{"compound": "triclinic Al₂InSb₃", "space_group": "P1", "system": "uniaxially strained by +3% along [001]", "method": "GGA-PBE", "remark": "doubtful: it relaxed to a cell whose proportions differ from the given one's by over 8%", "electron band mass [m₀]": 0.03}
{"compound": "rhombohedral Al₃Ir", "space_group": "R3̄m", "system": "uniaxially strained by -1.6% along [11̄00]", "method": "PET-OMAD-S (machine-learned potential)", "E(ε) − E(0) [meV/atom]": 1.982, "σ (uniaxial, tension positive) [GPa]": -2.531}
{"compound": "hexagonal silicon carbide", "space_group": "P6₃/mmc", "lab value": "SiC (R3m): volume = 10.35 Å³/atom (diffraction)", "method": "r²SCAN", "volume per atom [Å3/atom]": 8.3}
{"compound": "monoclinic Sc₂GeSiO₇", "space_group": "Cm", "system": "at the lattice parameters of Y₂GeSiO₇", "method": "mBJ", "theoretical minimum direct band gap [eV]": 5.181}
{"compound": "hexagonal VBaSe₃", "system": "+3% biaxial strain parallel to (0001)", "method": "GGA-PBE", "N(E) within ~0.2 eV of EF [states/eV per atom]": 0.843, "spin polarization ratio near the Fermi energy [%]": 77.78, "maximum atom-resolved spin moment [μB]": 1.046, "E(ε) − E(0) [meV/atom]": 10.54, "avg. in-plane stress (+ = tension) [GPa]": 2.141}
{"compound": "tetragonal SnCu₂MgTe₄", "space_group": "I4̄", "method": "PET-OMat-S (machine-learned potential)", "remark": "without LO-TO splitting", "maximum zone-center phonon frequency (no LO-TO splitting) [1/cm]": 245}
{"compound": "monoclinic ZnMgSi₂N₄", "space_group": "P2₁", "system": "-0.75% biaxial strain parallel to (001)", "method": "PET-OMAD-S (machine-learned potential)", "volume per atom [Å3/atom]": 10.4}
{"compound": "monoclinic Si₃GeSn₂", "space_group": "Cm", "system": "uniaxially strained by -1.5% along [001]", "method": "GGA-PBEsol", "lattice parameter along the a axis [Å]": 21.37, "unit-cell edge length b [Å]": 4.148, "cell length c [Å]": 7.059, "theoretical density [g/cm^3]": 4.438, "average distance from each atom to its closest neighbor [Å]": 2.449, "smallest first-neighbour distance of tin [Å]": 2.527}
{"compound": "NaHTeO4", "space_group": "P21/c", "method": "SCAN", "remark": "doubtful", "hole eff. mass (directional harmonic avg.) [m₀]": 4.796}
{"compound": "monoclinic Al₂GaN₃", "space_group": "Pm", "method": "GGA-PBE", "lattice parameter along the a axis [Å]": 5.446, "unit-cell edge length b [Å]": 3.149, "cell length c [Å]": 7.708, "theoretical density [g/cm^3]": 4.164, "average distance from each atom to its closest neighbor [Å]": 1.913, "β angle of the conventional unit cell [°]": 90.11}
{"compound": "rhombohedral CdPbS₂", "space_group": "R3m", "system": "pressurized to 2 GPa", "method": "GGA-PBE", "lattice parameter along the a axis [Å]": 4.175, "cell length c [Å]": 46.38, "theoretical density [g/cm^3]": 5.461, "average distance from each atom to its closest neighbor [Å]": 2.631, "smallest first-neighbour distance of lead [Å]": 2.764, "longest Pb–neighbour distance in the first coordination sphere [Å]": 3.013}
{"compound": "PtZnSi", "space_group": "F-43m", "method": "SevenNet-l3i5 (machine-learned potential)", "C11 [GPa]": 120.2, "C12 [GPa]": 132.4, "C44 [GPa]": -8.36}